## trigonal Mo1 Sr2 Te6 Ti1 (space group P-3m1)
PBE results
volume: 31.1 Å³ per atom

## rhombohedral Ga1 In6 P7 (space group R3m)
MACE-MPA-0 (machine-learned potential) results
formation energy: -0.24 eV per atom

## 2H-WS$_2$
r2SCAN+rVV10 results
bulk modulus: 61 GPa
observed: bulk modulus 61 GPa

## orthorhombic As1 Ga1 In3 Sb3 (space group Pmm2), uniaxial [010] strain of +1.6%, laterally clamped
PET-OMat-S (machine-learned potential) results
energy relative to the unstrained cell: 1.904 meV/atom
uniaxial stress, positive in tension: 1.133 GPa

## 1T-TiSe$_2$
optB88-vdW results
lowest optical phonon at the zone centre (negative if imaginary): 106.3 cm⁻¹

## rhombohedral Cr1 Ni3 (space group R-3m)
r2SCAN results
density of states within about 0.2 eV of the Fermi level: 1.298 states/eV per atom
mean Fermi velocity: 2.816 10⁵ m/s
spin polarisation near the Fermi level: -39.16 %
largest spin moment on one atom: 0.589 μB

## orthorhombic Mo1 O6 W1 (space group Pmma), (100) biaxial strain, ε = -1%
PBE results
remark: doubtful: the gap is so narrow that the bands may be inverted
mean electron effective mass: 0.23 electron masses

## tetragonal Ba1 Mn2 O5 Y1 (space group P4/mmm)
BLYP results
remark: not the ground state; doubtful: it includes the strain energy of another functional's geometry
formation energy: -2.67 eV per atom

## monoclinic Mn5 P3 Si1 (space group C2/c)
PBE results
largest spin moment on one atom: 2.310 μB

## hexagonal Mo1 S1 Se1 (space group P-6m2), (0001) biaxial strain, ε = +1%
LDA results
calculated smallest direct gap: 0.835 eV

## tetragonal O1 Zn1 (space group P4$_2$/mnm)
vdW-DF-cx results
hole mass (harmonic mean over directions): 0.447 m_e
observed: O1 Zn1 (wurtzite, P63mc): hole mass 0.59 m_e (single value)

## monoclinic Bi1 Sb1 Se1 Te2 (space group Cm)
PET-MAD-S 1.6+D3(BJ) (machine-learned potential) results
volume: 31.8 Å³ per atom

## tetragonal PbTiO$_3$ (space group P4mm), at p = 8 GPa
LDA results
remark: doubtful
mean electron effective mass: 0.67 electron masses

## rhombohedral Mg1 O2 Zn1 (space group R3m), (0001) biaxial strain, ε = +1%
HSE06@PBE results
calculated band gap: 3.31 eV
observed: Mg1 O2 Zn1 (alloy, P63mc): band gap 4.5 eV (film)

## tetragonal Ga1 O2 S1 Sr1 (space group P4/mmm)
PET-OMat-S (machine-learned potential) results
bulk modulus: 92 GPa

## orthorhombic Co1 P4 (space group Immm)
PBE+D3(BJ) results
density of states within about 0.2 eV of the Fermi level: 0.487 states/eV per atom

## tetragonal As4 In5 P1 (space group I-4), (001) biaxial strain, ε = +1%
PBEsol results
energy relative to the unstrained cell: 1.189 meV/atom
mean in-plane stress, positive in tension: 0.706 GPa

## monoclinic Hf1 S3 Se1 Sn1 (space group Cm), (001) biaxial strain, ε = +1%
PBE+D3(BJ) results
lattice constant a: 13.35 Å
lattice constant b: 3.701 Å
lattice constant c: 6.427 Å
density: 5.585 g/cm³
mean distance to the nearest neighbour: 2.576 Å
shortest distance from S to its first shell of neighbours: 2.541 Å

## tetragonal Hf1 O8 Sn3 (space group I-42m), at p = 7.5 GPa
PBEsol results
mean electron effective mass: 0.24 electron masses

## Pt3Ni3Al2 (space group Pmmm)
PET-OMat-S (machine-learned potential) results
shear modulus (Hill average): 80.62 GPa
Young's modulus (Hill average): 213.1 GPa

## CoCuSi2 (space group Pmc21), +2% biaxial strain in the (001) plane, other dimensions held
PBEsol results
density of states within about 0.2 eV of the Fermi level: 0.324 states/eV per atom
energy relative to the unstrained cell: 10.52 meV/atom
mean in-plane stress, positive in tension: 6.402 GPa

## monoclinic Ge1 N2 O1 Si1 (space group Cc), -1% axial strain in the [100] direction
HSE06@PBE results
calculated smallest direct gap: 5.284 eV

## rock-salt YSe (space group Fm-3m), -2.4% biaxial strain in the (001) plane
LDA results
volume: 21.4 Å³ per atom
observed: unstrained YSe (Fm-3m): volume 23.19 Å³/atom (diffraction)

## Co3Pd2 (space group I4/mmm), spins ferromagnetic
PBEsol results
formation energy: 0.07 eV per atom